At the r²SCAN level, CrZrSb in Pnma (-0.8% uniaxial strain along [010]) shows a magnetization M of 0.0 μ_B/atom.

According to r²SCAN, MnCrV$_{6}$ in Cmmm (at 5 GPa) has a volume per atom of 12 A^3/atom.

At the HISS level, Bi$_{4}$AuPd$_{3}$Sr$_{2}$ in P$\bar{4}$m2 shows an electronic DOS in a window of about ±0.2 eV centered on the Fermi energy of 0.372 states/eV per atom.

According to HSE06, Na2ZnBr4 in Cmmm has a calculated min. direct gap of 4.507 eV.

At the SevenNet-0 (machine-learned potential) level, CuCNSe in P6$_{3}$mc shows a K$_{0}$ of 32 GPa.

At the r²SCAN level, VCsN$_{2}$ in Fd$\bar{3}$m (+1% uniaxial strain along [110]) shows a volume per atom of 18 A^3/atom.

According to PET-OMat-S (machine-learned potential), Ge4Sn4S2Te5Se in P2/m has a G$_{H}$ of 23.76 GPa, a VRH Young's modulus of 60.88 GPa, a Poisson's ratio from the Hill-averaged bulk and shear moduli of 0.281, a speed of sound (longitudinal, polycrystalline) of 3.641 km/s, a polycrystalline shear wave velocity of 2.010 km/s and a θ$_{D}$ from elastic constants of 221.5 K.

According to r²SCAN, NbTi$_{2}$Sb in P4/mmm has a ρ$_{calc}$ of 7.111 g/cc, a ⟨d$_{NN}$⟩ of 2.870 Å, a lattice constant a of 3.483 Å, a c of 5.977 Å and a ⟨d$_{NN}$⟩ (Ti site, 10-fold coordination) of 2.902 Å.

According to r²SCAN, ZnCdMg$_{4}$S$_{6}$ in P2/m (at 2 GPa) has a hole effective mass (harmonic mean over directions) of 0.776 mₑ.

At the LDA level, calcium ferrite-type CaAl2O4 in Pnma (at 16 GPa) shows a calculated band-gap energy of 4.7 eV.

At the TASK level, CdGeAl$_{2}$O$_{5}$ in P3m1 (remark: doubtful) shows a hole effective mass (harmonic mean over directions) of 1.860 mₑ.

At the rev-vdW-DF2 level, sulfur trioxide in Ama2 shows a volume per atom of 13 A^3/atom. Experiment gives SO3 (Pna21) a volume of 14.49 Å³/atom (diffraction).

At the SevenNet-l3i5 (machine-learned potential) level, Ni$_{3}$PdPt$_{2}$ in P3m1 shows a volume per atom of 14 A^3/atom.

At the PBEsol level, Sn$_{2}$Mg$_{2}$PAs$_{3}$ in Pm (remark: doubtful: the gap is so narrow that the bands may be crossed or inverted) shows a calculated band-gap energy of 0.0 eV.

At the PBEsol level, TiHfYKO$_{6}$ in F$\bar{4}$3m shows a lowest zone-centre optic mode frequency (negative when imaginary) of -285.3 cm^-1.

According to r2SCAN+D3(BJ), C$_{6}$H$_{3}$Cl$_{2}$NO$_{2}$ in P2$_{1}$/m (at 4 GPa) has a lowest zone-centre optic mode frequency (negative when imaginary) of 38.70 cm^-1.